[r²SCAN] Mn2CoAl (space group F-43m), point defect Sb_Al, 25% Sb: lattice parameter along the a axis = 5.997 Å, average distance from the dopant site to its 8 nearest neighbors = 2.670 Å, per-atom volume change ΔV/V0 = 4.658 %
[r²SCAN] Laves phase RbBi2: lattice parameter along the a axis = 9.604 Å [experiment: a = 9.586 Å (cubic MgCu2-type Laves phase, time-of-flight neutron powder diffraction)]
[r²SCAN] BaGaAl (space group P3m1): lattice parameter along the a axis = 4.471 Å, unit cell dimension c = 5.201 Å
[PBEsol] BaCa3Al8 (space group P3m1), Ti substituting for Ca (next to 12 Al, 3 Ba and 1 Ca), 1 in 9: lattice parameter along the a axis = 5.678 Å, unit cell dimension c = 9.218 Å, average distance from the dopant site to its 16 nearest neighbors = 3.318 Å, per-atom volume change ΔV/V0 = -2.166 %
[r²SCAN] Rh2Pt (space group P-3m1), point defect Ag_Pt, 1 in 9: lattice parameter along the a axis = 2.727 Å, unit cell dimension c = 6.668 Å, average distance from the dopant site to its 12 nearest neighbors = 2.751 Å, per-atom volume change ΔV/V0 = 0.377 %
[r²SCAN] In2Ga4P5As (space group R3), point defect Ge_P (next to 4 Ga), 1 in 10: lattice parameter along the a axis = 6.896 Å, unit cell dimension c = 19.83 Å, average distance from the dopant site to its 4 nearest neighbors = 2.467 Å, per-atom volume change ΔV/V0 = 1.271 %
[r²SCAN] Ti6CoGa2 (space group P-62m): lattice parameter along the a axis = 7.296 Å, unit cell dimension c = 3.085 Å
[PBEsol] Co2AuSn (space group Pmmm), under +1% of biaxial strain in the (100) plane ({110} on the underlying tetragonal axes): lattice parameter along the a axis = 3.556 Å, b-axis lattice constant = 3.957 Å, unit cell dimension c = 4.033 Å
[r²SCAN] V6Mo (space group R-3): lattice parameter along the a axis = 11.19 Å, unit cell dimension c = 2.628 Å, density = 7.017 g/cm³, mean NN distance = 2.546 Å, separation of the closest pair of atoms = 2.535 Å
[r²SCAN] Pb6SSe3Te2 (space group C2/m): lattice parameter along the a axis = 7.674 Å, b-axis lattice constant = 13.32 Å, unit cell dimension c = 7.675 Å, lattice angle β of the conventional cell = 109.6 °
[r²SCAN] Ni2In3 (space group P-3m1), point defect Na_In (11-fold site), 1 in 27 (remark: doubtful: the k-mesh, or the interpolation on it, may be too coarse): lattice parameter along the a axis = 4.375 Å, unit cell dimension c = 5.322 Å
[r²SCAN] Zr8N7 (space group C2/m), point defect O_N (site 4 of 4), 1 in 14: lattice parameter along the a axis = 11.24 Å, b-axis lattice constant = 6.486 Å, unit cell dimension c = 5.623 Å, average distance from the dopant site to its 6 nearest neighbors = 2.321 Å, per-atom volume change ΔV/V0 = -0.090 %
[r²SCAN] zircon-type LuVO4 (space group I4_1/amd), point defect Pd_V, 1 in 6: lattice parameter along the a axis = 7.021 Å, unit cell dimension c = 6.284 Å, average distance from the dopant site to its 4 nearest neighbors = 1.858 Å, per-atom volume change ΔV/V0 = 1.249 %
[r²SCAN] LaAg8Te6 (space group R-3), Sb substituting for Ag (7-fold site), 1 in 16: lattice parameter along the a axis = 8.030 Å, unit cell dimension c = 23.02 Å, average distance from the dopant site to its 7 nearest neighbors = 3.054 Å, per-atom volume change ΔV/V0 = 4.393 %
[r²SCAN] La2Si2O7 (space group C2/m): lattice parameter along the a axis = 7.269 Å, b-axis lattice constant = 9.492 Å, unit cell dimension c = 4.772 Å
[r²SCAN] CaV2O6 (space group C2/m): lattice parameter along the a axis = 10.12 Å, b-axis lattice constant = 3.636 Å, unit cell dimension c = 7.131 Å, lattice angle β of the conventional cell = 103.5 ° [experiment: a = 10.049, b = 3.671, c = 7.033 Å (powder XRD, on the paper's own axes)]
[HSE06+D3] InBiS (space group C2/m): lattice parameter along the a axis = 12.65 Å, b-axis lattice constant = 4.076 Å, unit cell dimension c = 8.011 Å, density = 6.334 g/cm³, mean NN distance = 2.659 Å, lattice angle β of the conventional cell = 115.4 °
[r²SCAN] Ca8PdAu5 (space group I-4): lattice parameter along the a axis = 9.015 Å, unit cell dimension c = 9.061 Å
[r²SCAN+D3(BJ)] W3MoS2Se6 (space group Cm): lattice parameter along the a axis = 6.523 Å, b-axis lattice constant = 25.92 Å, unit cell dimension c = 3.264 Å
[r²SCAN] CoAl2 (space group P4/mmm), point defect Sn_Al, 1 in 16: lattice parameter along the a axis = 4.108 Å, unit cell dimension c = 2.650 Å, average distance from the dopant site to its 10 nearest neighbors = 2.729 Å, per-atom volume change ΔV/V0 = 1.916 %
[r²SCAN] Hf2RuGe2 (space group P4/mbm): lattice parameter along the a axis = 6.419 Å, unit cell dimension c = 4.129 Å
[r²SCAN] Ru4Pt (space group P6_3/mmc), point defect Au_Pt, 16.7% Au: lattice parameter along the a axis = 2.721 Å, unit cell dimension c = 21.74 Å, average distance from the dopant site to its 12 nearest neighbors = 2.767 Å, per-atom volume change ΔV/V0 = 0.532 %
[PBEsol] CoNiCuAl3 (space group P4mm): lattice parameter along the a axis = 2.865 Å, unit cell dimension c = 8.725 Å, density = 6.075 g/cm³, mean NN distance = 2.473 Å, separation of the closest pair of atoms = 2.440 Å
[r²SCAN] KLaFe2O6 (space group P4/mmm), point defect Zn_Fe, 1 in 8: lattice parameter along the a axis = 3.840 Å, unit cell dimension c = 7.674 Å, average distance from the dopant site to its 6 nearest neighbors = 2.053 Å, per-atom volume change ΔV/V0 = 0.072 %
[r²SCAN] InGa4As2Sb3 (space group R3m): lattice parameter along the a axis = 4.271 Å, unit cell dimension c = 52.30 Å, density = 5.478 g/cm³, mean NN distance = 2.562 Å, separation of the closest pair of atoms = 2.458 Å
[r²SCAN+D3(BJ)] 1T-ZrTe2 (space group P-3m1), Ga substituting for Zr, 25% Ga: lattice parameter along the a axis = 3.995 Å, unit cell dimension c = 6.618 Å, average distance from the dopant site to its 6 nearest neighbors = 2.859 Å, per-atom volume change ΔV/V0 = -0.743 %
[r²SCAN] Hf6PtBi (space group Pm-3): lattice parameter along the a axis = 5.502 Å
[r²SCAN] MgSO4 (space group I-4), Te substituting for S, 1 in 4: lattice parameter along the a axis = 5.302 Å, unit cell dimension c = 7.751 Å, average distance from the dopant site to its 4 nearest neighbors = 1.807 Å, per-atom volume change ΔV/V0 = 6.925 %
[r²SCAN] NiPtBi2 (space group P-3m1): lattice parameter along the a axis = 4.279 Å, unit cell dimension c = 5.332 Å, density = 13.19 g/cm³, mean NN distance = 2.719 Å, separation of the closest pair of atoms = 2.666 Å
[r²SCAN] ZrRhAl2 (space group P4/mmm), Sn substituting for Al, 1 in 16: lattice parameter along the a axis = 3.030 Å, unit cell dimension c = 7.097 Å, average distance from the dopant site to its 4 nearest neighbors = 2.694 Å, per-atom volume change ΔV/V0 = 1.321 %
[r²SCAN] Hf2MoGa5 (space group I4/mmm): lattice parameter along the a axis = 5.717 Å, unit cell dimension c = 8.111 Å
[r²SCAN] CrTi2ZrN4 (space group I4/mmm): lattice parameter along the a axis = 4.350 Å, unit cell dimension c = 8.615 Å